Compound, Symmetry, Case, measured, Method, Remark, Result
NbWS2Te2, P-6m2, +1.8% shear strain between [11-20] and [1-100], -, PBE+D3(BJ), -, "near-Fermi-level density of states (DOS, window half-width ≈ 0.2 eV) 0.661 states/eV per atom; strain-induced change in total energy 0.658 meV/atom; shear stress 0.694 GPa"
ordered Ga0.5Al0.5N, P3m1, -0.75% biaxial strain in the (11-20) plane, -, DFT (PBE), -, electron effective mass 0.23 m_0
Cr6PGe5, R32, -, -, SevenNet-l3i5 (machine-learned potential), doubtful: it relaxed to a cell whose proportions differ from the given one's by over 8%, average volume per atom 13.9 Å³/atom
Ba2HfPbO6, P4/mmm, -, -, PET-MAD-S 1.6+D3(BJ) (machine-learned potential), -, average volume per atom 15.1 Å³/atom
La4Y2O9, C2/m, -, -, DFT (r2SCAN), -, shortest La–X distance (X in the first shell) 2.337 Å; distance from lanthanum to the furthest atom in its first coordination sphere 2.828 Å
Sc3YIn4N8, P3m1, "-3% biaxial strain in the (11-20) plane, other dimensions held", -, DFT (r2SCAN), -, electron effective mass 0.24 m_0
CaSnCuO3, P4mm, -, -, DFT (LDA), -, average volume per atom 14.2 Å³/atom
BST 50/50 (BaSrTi2O6), Amm2, -, "Ba0.5Sr0.5TiO3 (alloy, Pm-3m): electronic permittivity 5.37 (298 K, square of refractive index, film deposited at 0% OMR, refractive index squared), refractive index 2.45 (film, at 470 nm, 298 K)", DFT (PBEsol), -, lowest zone-center optical phonon frequency (negative if imaginary) -65.45 cm⁻¹; mean electronic dielectric constant ε_∞ 6.274; direction-averaged n(0) 2.505
Si5C3, Cm, -, -, MEAM (force field), -, average volume per atom 12.7 Å³/atom
HfZrMo2N4, P-6m2, -1% biaxial strain in the (0001) plane, -, PET-OMat-S (machine-learned potential), -, strain-induced change in total energy 3.924 meV/atom; ⟨σ_∥⟩ (tension positive) -5.843 GPa
ferroelectric LiNbO3, R3c, -0.5% uniaxial strain along [11-20], -, DFT (PBE), -, strain-induced change in total energy 0.129 meV/atom; applied uniaxial stress (σ > 0 for tension) -0.754 GPa
GeSn2N4, P21/m, -, -, DFT (PBEsol), -, calculated energy band gap 0.32 eV
rock-salt LaSb, Fm-3m, -2% biaxial strain in the (001) plane, -, vdW-DF2, without LO-TO splitting, highest-frequency Γ mode without LO–TO splitting 122 cm⁻¹
SnCu2Ag, R-3m, at 3 GPa, -, LDA (VWN), -, "near-Fermi-level density of states (DOS, window half-width ≈ 0.2 eV) 0.230 states/eV per atom"
KSrVO4, Pnma, +3% biaxial strain in the (100) plane, -, DFT (PBE), doubtful, harmonic mean of the directional hole effective masses 2.748 m_0
GeSi2O6, C2, -3% biaxial strain in the (001) plane, -, PBE+D3, -, electron effective mass 0.52 m_0
CoFeLa2Si2, P-4m2, -, -, DFT (PBE), -, calculated energy band gap 0.00 eV
wurtzite GaAs, P63mc, -, -, GFN1-xTB (tight binding), -, lowest zone-center optical phonon frequency (negative if imaginary) 46.76 cm⁻¹
ordered Sn0.5Ge0.5S2, -, 2D form, -, DFT (r2SCAN), -, conduction band minimum below the vacuum level 5.61 eV
NiRuGe2, P4/mmm, -, -, DFT (r2SCAN), -, average volume per atom 13.2 Å³/atom
SnHfTe4, P-3m1, -, -, rev-vdW-DF2, -, "near-Fermi-level density of states (DOS, window half-width ≈ 0.2 eV) 0.321 states/eV per atom; G_H 13.00 GPa; Hill-averaged Young's modulus 33.55 GPa; c11 72.02 GPa; c12 23.97 GPa; c13 12.81 GPa"
ordered InSe0.5S0.5, P-6m2, -, -, SevenNet-0+D3(BJ) (machine-learned potential), without LO-TO splitting, highest-frequency Γ mode without LO–TO splitting 284 cm⁻¹
germanium(II) sulfide (GeS), P63/mmc, -, "GeS (phase not stated): band gap 1.65 eV (indirect, bulk)", hybrid DFT (HSE06), -, calculated energy band gap 0.00 eV
NbTi2MoN4, P2/m, -, -, DFT (PBEsol), -, mean Mo-site bond distance (CN = 6) 2.180 Å
Na2BaS2, P-3m1, -, -, DFT (PBE), -, electron effective mass 0.30 m_0
Mg4SiGe, P4/mmm, -, -, DFT (PBEsol), -, E_f -0.22 eV atom⁻¹
Mn4BaO6, P-4m2, -, -, PBE+U, -, average volume per atom 12.5 Å³/atom
Hf5SiN8, I-4, -, -, PET-OMat-S (machine-learned potential), -, E_f -1.45 eV atom⁻¹
WSSe, P-6m2, -1% biaxial strain in the (0001) plane, "WSSe (P3m1): optical gap 1.89 eV (film, 1 layer, 4 K, reflectance contrast and photoluminescence)", PBE+D3(BJ), -, calculated energy band gap 0.90 eV
lead zirconate titanate 50/50 (Pb2ZrTiO6), P4/mmm, -, -, DFT (PBEsol), -, lattice parameter along the a axis 4.055 Å; unit cell dimension c 8.024 Å; density ρ 8.176 g/cm3; mean distance to the closest neighbouring atom 2.140 Å
A15 Mo3Pt, Pm-3n, -, -, DFT (PBE), without LO-TO splitting, highest-frequency Γ mode without LO–TO splitting 252 cm⁻¹
Ruddlesden-Popper Ba2PbO4, I4/mmm, at 5 GPa, Ba2PbO4 (I4/mmm) at ambient pressure: volume 17.44 Å³/atom (diffraction), DFT (PBE), -, average volume per atom 17.6 Å³/atom